Compound; Space group; System; Theory; Remark; Result; lab value
BaRb₂O₂; C2/m, monoclinic; Na-on-Ba substitution, substituted fraction x = 1/7; HSE; doubtful: it includes the strain energy of another functional's geometry; ΔE_sub 4.6 eV; -
CuClI; C2/m, monoclinic; two-dimensional (2D) nanosheet, number of layers: 1; PBEsol+D3(BJ); -; calculated E_gap 0.0 eV; -
GaIn₄PSb₄; Cm, monoclinic; -; r²SCAN; -; mean atomic volume 32 Å^3/atom; -
ZrIr4Sn6; -; (001) film, about 10 Å thick (on the ordered crystal's own axes), with Pb for the outermost Sn; GGA-PBEsol; -; "⟨dNN⟩ 2.656 Å; out-of-plane distance between the outermost atoms 9.536 Å; dNN between a substituted site and the rest of the film 2.847 Å"; -
In₂Se (110) surface; C2/m, monoclinic; t_film = 7.8 Å; HSE; -; D(E) averaged from about 0.2 eV below to about 0.2 eV above EF 0.203 states/eV per atom; -
WAl₂O₆; P4₂/mnm, tetragonal; vanadium-on-W substitution, substituted fraction x = 1/4; r²SCAN; doubtful; "total magnetization of the cell 0.393 Bohr magnetons; maximum atom-resolved spin moment 0.096 Bohr magnetons"; -
PbSn₃Pd₈; Pm, monoclinic; -; PET-MAD-S 1.6 (machine-learned potential); -; formation energy from the elements -0.5 eV/atom; -
In₂AgAu₈; Immm, orthorhombic; -; HSE; -; calculated E_gap 0.0 eV; -
β-RbSiH₃ (001) surface; -; t_film = 13.2 Å; HSE; -; electron affinity 1.7 eV; -
AlNi₂Sc; Fm3̄m, cubic; Co-on-Ni substitution, substituted fraction x = 1/16; GGA-PBEsol; -; ΔE_sub 0.3 eV; -
Al₄InAsSb₄ (112̄0) surface; R3m, rhombohedral; t_film = 4.3 Å; HSE; -; surface energy 0.5 J/m^2; -
MnCuYGe₂; I4̄m2, tetragonal; neutral Ge vacancy, vs. pure elements, 25 atoms/cell; GGA-PBEsol; -; defect formation enthalpy ΔHf 2.2 eV; -
BaCaNi; P21/m; (010) surface, 6.2 Å film; N12; -; work function 2.2 eV; -
Sn₂Pt₉Hf; P4/mmm, tetragonal; neutral Pt vacancy (site 2 of 4), vs. pure elements, 24 atoms/cell; GGA-PBEsol; -; defect formation enthalpy ΔHf 0.7 eV; -
Al₂Co₃Mo₃; R32, rhombohedral; In-on-Al substitution, substituted fraction x = 1/8; r2SCAN+SOC; -; D(E) averaged from about 0.4 eV below to about 0.4 eV above EF 0.855 states/eV per atom; -
Al₂BP₂As; P3m1, trigonal; Sb-on-As substitution (next to 4 Al), substituted fraction x = 1/8; HSE; -; "calculated largest energy gap near the Fermi level 0.761 eV; calculated electronic gap between occupied and empty levels 0.761 eV"; -
Zr5TiSn2; Pm; -; PET-OMAD-S (machine-learned potential); -; "transverse wave speed cT in a polycrystalline solid 2.579 km/s; Debye characteristic temperature from elastic data 311.1 K"; -
Ag₃Ni₂La; P6/mmm, hexagonal; Al-on-Ni substitution, substituted fraction x = 1/12; r²SCAN; -; D(E) averaged from about 0.4 eV below to about 0.4 eV above EF 0.555 states/eV per atom; -
FeSi; -; thin (110)-oriented layer, thickness t ≈ 14 Å; HSE; -; work function 5.0 eV; -
Bi₂Sc₂K₂Se; I4/mmm, tetragonal; Cl-on-Se substitution, substituted fraction x = 1/5; r²SCAN; -; ΔE_sub 0.0 eV; -
1T-TaS₂; P3̄m1, trigonal; I-on-S substitution, 12.5% I doping; r2SCAN+rVV10; -; "lattice parameter a 3.461 Å; unit-cell parameter c 6.106 Å; mean dopant–neighbour distance over the 3 closest atoms 2.911 Å; relative change in mean atomic volume 8.524 %"; -
Al4CO4; Cmc21; -; MACE-MPA-0 (machine-learned potential); -; formation energy from the elements -2.4 eV/atom; formation enthalpy -2303 kJ/mol (powder, 298.15 K, vapour pressure measurements)
AuNiNb₆; Pm3̄, cubic; neutral Au vacancy, 32-site supercell; GGA-PBEsol; -; D(E) averaged from about 0.4 eV below to about 0.4 eV above EF 1.157 states/eV per atom; -
CdAuRbS₂ (001) surface; Pcca, orthorhombic; t_film = 13.9 Å; HSE; -; surface energy 0.5 J/m^2; -
CaSb₂F₁₂; P1̄, triclinic; -; rVV10; -; incompressibility 18 GPa; -
AlCu₄Ag₂; R3m, rhombohedral; -; rVV10; doubtful: it includes the strain energy of another functional's geometry; formation energy from the elements 0.1 eV/atom; -
Co₅Si (110) surface; P4/mmm, tetragonal; t_film = 5.4 Å; HISS; doubtful: it includes the strain energy of another functional's geometry; surface energy 0.9 J/m^2; -
Al₂Ga₃P₃Sb₂ (112̄0) surface; R3m, rhombohedral; t_film = 6.1 Å; GGA-PBEsol; -; electron affinity 5.0 eV; -
CuAg₃; P6̄m2, hexagonal; -; GGA-PBEsol; -; "D(E) averaged from about 0.2 eV below to about 0.2 eV above EF 0.292 states/eV per atom; avg. Fermi velocity vF 12.16 10⁵ m/s; VRH shear modulus G 37.90 GPa; VRH Young's modulus 103.4 GPa; C11 189.2 GPa; C12 114.2 GPa"; -
Ti4Rh5Al; P4/mmm; -; HSE; -; D(E) averaged from about 0.2 eV below to about 0.2 eV above EF 0.642 states/eV per atom; -
Cd₅Mg₃Te₈; Pm, monoclinic; As-on-Te substitution (site 4 of 8), substituted fraction x = 1/16; HSE; doubtful: it includes the strain energy of another functional's geometry; ΔE_sub 2.2 eV; -
CuGaSn; R-3m; -; HISS; -; D(E) averaged from about 0.2 eV below to about 0.2 eV above EF 0.301 states/eV per atom; -